Calculated properties

formula	space group	system	functional	remark	result	observed
trigonal V6C5	-	-	DFT-r2SCAN	-	compression modulus 250 GPa	-
MgAgAs-type TiPtGe	-	-	r2SCAN+rVV10	-	total magnetic moment per atom 0.00 μB per atom	-
phase II Na2SO4	-	-	r2SCAN+rVV10	-	E_f -2.00 eV/atom	Na2SO4 (V, Fddd): formation enthalpy -330.9 kcal/mol, or -2.05 eV/atom (298 K)
KV2Te3	P2_1/m	-	r2SCAN+rVV10	-	mean atomic volume 29.0 Å³/atom	-
SrPtAs(201) surface	P2_13	-	r2SCAN+rVV10	-	work function 3.49 eV	-
Sc2GeO5	Amm2	-	DFT-r2SCAN	-	mean atomic volume 12.2 Å³/atom	Sc2GeO5 (C2/c): volume 12.69 Å³/atom (diffraction)
Dy2PdCu	P21/m	-	DFT-r2SCAN	-	electrical resistivity due to phonon scattering at 300 K in the direction of highest conductivity, calculated with r²SCAN 17.57 μΩ-cm	-
YCu4Zn2	I4/mmm	-	DFT-r2SCAN	-	E_f -0.23 eV/atom	-
HfSiSe	P4/nmm	-	the bands' velocities (r2SCAN, with PBEsol's spin-orbit correction)	-	ħω_p (r2SCAN, incl. any SOC correction) 3.00 eV	-
InSnTe2	R-3m	-	linear response in PBEsol	-	electron-phonon coupling strength 0.79	Sn0.5In0.5Te (alloy, Fm-3m): electron–phonon coupling constant 0.7542 (doped, by McMillan's formula, McMillan formula from Tc and calorimetric Debye temperature)
Zr2AlN	P6_3/mmc	-	isotropic Eliashberg theory in r2SCAN	-	Tc from the isotropic Eliashberg equations using r2SCAN with any SOC correction applied 0.3 K	-
Ti4CO(101) surface	I4_1md	-	DFT-r2SCAN	-	surface energy σ 2.12 J/m²	-
MgP4	P2_1/c	-	DFT-r2SCAN	-	calculated energy gap 0.77 eV	-
Th5Sc3	P4/mmm	-	DFT-r2SCAN	-	rigidity modulus 29 GPa; Young's modulus 73 GPa	-
Au2HfIn	Fm-3m	-	DFT-PBEsol	-	compression modulus 149 GPa	-
AsHS2	Pna2_1	-	DFT-PBEsol	-	mean atomic volume 18.4 Å³/atom	-
Ca3AgO4	Pm-3m	-	Meep, on r2SCAN	-	contrast for dense lines and spaces on the mask 100 %; mask-induced best-focus difference between two pitches 15.4 nm	-
Ti3MoN4	Pm-3m	-	DFT-r2SCAN	-	rms Fermi velocity 6.18 10⁵ m/s; plasma frequency for light polarized along a 7.48 eV; ħω_p,b 7.48 eV; c-axis plasma frequency 7.48 eV	-
In2AlN3	P6_3mc	-	DFT-r2SCAN	-	E_f -0.50 eV/atom	-
wurtzite-derived orthorhombic ZnSnN2	Pna2_1	-	GLLB-SC	-	calculated offset of the lowest direct bandgap above the fundamental bandgap with the GLLB-SC functional 0.00 eV	-
Ac6OsO12	R-3	-	DFT-r2SCAN	-	rigidity modulus 45 GPa; Young's modulus 120 GPa	-
Bi6WO12	R-3	-	DFT-HSE06	-	total magnetic moment per atom 0.00 μB per atom	-
ordered Hf0.5Zr0.5C	P4/mmm	-	DFT-r2SCAN	-	compression modulus 238 GPa	-
chalcopyrite BeSiP2	-	-	DFT-r2SCAN	-	density 2.46 g/cm³; E_compound − E_competing phases -153 meV per atom; atomization energy per atom 4.27 eV/atom	-
CdBeSe2	I-42d	temperature: 600, bands: hse06, carriers: electrons, doping: 19	AMSET without the carriers' screening of phonons (r2SCAN's bands fitted to HSE06's, with spin-orbit coupling)	-	electron mobility at 600 K (AMSET) 81 cm² V⁻¹ s⁻¹; AMSET electron mobility along the second-best axis at 600 K 83 cm² V⁻¹ s⁻¹; fraction of electron scattering due to polar phonons in the pure crystal at 600 K 97 %; polar optical phonon scattering rate of electrons in the pure crystal at 600 K 101.5 per ps; AMSET carrier mobility at an n-type doping level of 10¹⁹ cm⁻³ and T = 600 K 63 cm² V⁻¹ s⁻¹; σ (AMSET, ne = 10¹⁹ cm⁻³, T = 600 K) 101 S/cm	-
Pt3Se4	C2/m	-	r2SCAN+D4	-	E_f -0.20 eV/atom	-
perovskite NdMnO3	-	-	r2SCAN+U	4f moments left out	max. atomic moment 3.36 μ_B; magnetisation μ0M 0.77 T; min(E_non-FM) − EFM 6 meV per magnetic atom	ordered moment 4.1 μB (orthorhombic perovskite, for Mn, 2 K, A-type antiferromagnetic Mn order, neutron powder diffraction)
GdPt3	Pm-3m	-	DFT-r2SCAN	-	compression modulus 181 GPa	-
Mg2SeS	R3m	-	DFT-r2SCAN	-	lattice contribution to the thermal conductivity at 300 K, maximized over direction (Boltzmann equation, r2SCAN functional) 22.38 W/mK; increase in κL from natural abundance to isotopically pure at 300 K in r2SCAN 7.1 %	-
ZnIn2GeN4	I-42m	-	phonons at Γ and the response to a field (r2SCAN)	-	ε_static as supplied to AMSET 12.4; effective energy of the polar optical phonons 72 meV	-
Cu2HgSnSeS3	Cm	temperature: 300, mass of: Hg, mass: 112.4	Boltzmann equation in r2SCAN, with Hg's mass set to 112.4	-	r²SCAN BTE mode-averaged phonon linewidth normalized by frequency at 300 K with mass substitution on one element 3.94 %; coherence fraction κC/(κP + κC) at 300 K from r2SCAN BTE calculations with one element's mass modified 4.08 %; four-phonon contribution to the total scattering rate of heat-carrying phonons at 300 K with one element's mass modified (BTE, r2SCAN) 28.5 %; κ-weighted median phonon MFP at 300 K with mass substitution on one element (Boltzmann transport, r2SCAN meta-GGA) 99.6 nm	-
wurtzite GaN	P6_3mc	-	DFT-PBEsol	-	minimum principal strain per unit electric field along the polar axis -1.46 pC/N; maximum thickness-shear mode (TSM) coupling k² 2.1 %; maximum effective transverse piezoelectric coefficient e31,f 0.63 C/m²; maximum energy harvesting figure of merit e31,f²/ε 3.9 GPa	-